First-principles data

DFT-r2SCAN run on zinc tantalate (P4_2/mnm), +3% axial strain along [001] at fixed cross-section finished: static dielectric constant κ = 52.2 [measured: unstrained ZnTa2O6 (Pbcn): static permittivity = 38 (ceramic, at microwave frequency)]
DFT-PBEsol run on YSeO3F (P2_1/m), [100] axis strained uniaxially by -1.5% finished: static dielectric constant κ = 8.8
DFT-r2SCAN run on Ca2MgTeO6 (C2/m) finished: static dielectric constant κ = 15.9
r²SCAN+D3(BJ) run on HgGaAlTe2Se2 (C2) finished: static dielectric constant κ = 12.5
DFT-PBEsol run on YCd2SbO6 (R3), cell parameters taken from YCd2AsO6 finished: static dielectric constant κ = 15.2
DFT-PBEsol run on Cs2GaCl5 (I4mm) finished: static dielectric constant κ = 5.7
DFT-PBEsol run on ZnSiAsP (I2_12_12_1) (remark: doubtful) finished: static dielectric constant κ = 13.4
DFT-PBEsol run on GaAlS3 (Cc), [001] axis strained uniaxially by +0.5% finished: static dielectric constant κ = 9.8
DFT-PBEsol run on MgBeSi2As4 (I-4) (remark: doubtful) finished: static dielectric constant κ = 12.7
DFT-PBEsol run on YCuSe2 (C2/m) (remark: doubtful) finished: static dielectric constant κ = 16.4
DFT-PBEsol run on RbPtO6Cl (P312), +1% uniaxial strain along [0001], other dimensions held finished: static dielectric constant κ = 9.3
DFT-PBEsol run on CaIrO3-type magnesium metagermanate, +1% biaxial strain parallel to (010) finished: static dielectric constant κ = 24.0 [measured: unstrained MgGeO3 (Pbca): static permittivity = 6.8 (polycrystal, microwave dielectric measurement)]
r²SCAN+D3(BJ)-ATM run on barium aluminum tantalate (Fm-3m), at 8 GPa finished: static dielectric constant κ = 19.0
DFT-PBEsol run on ordered Zn0.5Cd0.5Cl2 (P222_1) finished: static dielectric constant κ = 5.9
DFT-r2SCAN run on Cs2NaRhI4Br2 (C2/m), on the lattice of Rb2NaRhI4Br2 finished: static dielectric constant κ = 7.0
DFT-PBEsol run on B3PAsSb (P3m1) finished: static dielectric constant κ = 10.6
DFT-PBEsol run on CsMg2Cd2As3 (P4mm) (remark: doubtful) finished: static dielectric constant κ = 18.8
DFT-r2SCAN run on Zn3CdIn2P2N8 (P1) finished: static dielectric constant κ = 11.1
DFT-r2SCAN run on NaCl2 (I4/mmm) finished: static dielectric constant κ = 5.8
DFT-r2SCAN run on rubidium hexafluorotantalate (Fm-3m) finished: static dielectric constant κ = 3.4
DFT-PBEsol run on LiThNTe (R-3m) (remark: doubtful) finished: static dielectric constant κ = 17.0
DFT-PBEsol run on zinc metagermanate ilmenite, -1.5% biaxial strain parallel to (11-20) finished: static dielectric constant κ = 14.3
DFT-r2SCAN run on M-type lutetium tantalate (C2/c), -1.6% biaxial strain parallel to (001) finished: static dielectric constant κ = 18.2 [measured: unstrained LuTaO4 (M'-type fergusonite, P2/a, P2/c): static permittivity = 16.2 (ceramic, 300 K, infrared reflectivity fit)]
DFT-PBEsol run on Mg2PdO4 (Cmmm) finished: static dielectric constant κ = 8.9